DFT results

Ca₄Zr₄O₁₁ in Amm2, on the lattice of Sr4Zr4O11 by HSE06 -> computed Eg^dir 1.294 eV
Ca₂CPNIBr in Pm by PBEsol -> volume per atom 25.9 Å3/atom
Al₃B₃N₃SbP₂ in P31m by PET-OMat-S (machine-learned potential) -> volume per atom 12.5 Å3/atom
Ca3CuN2O in P4/mmm, +3% uniaxial strain along [001] by r²SCAN -> volume per atom 15.1 Å3/atom
Zr₈MnNi in C2/m, +0.75% uniaxial strain along [010] by LDA -> average DOS within approximately ±0.2 eV of the Fermi level 1.260 states/eV per atom
SrAl₂O₄ (strontium aluminate) in P2₁ by HSE06 -> computed Eg^dir 6.046 eV, median optical excitation energy 13.04 eV; vs expt.: optical gap = 6.5 eV (onset of fundamental absorption in VUV spectra)
ScSi2 in Cmcm, +3% shear strain between [010] and [100] by HSE06 -> computed band gap 0.00 eV
BeSe (beryllium selenide) in P6₃/mmc, at 8 GPa by r²SCAN -> mh* (harmonic average over directions) 0.397 mₑ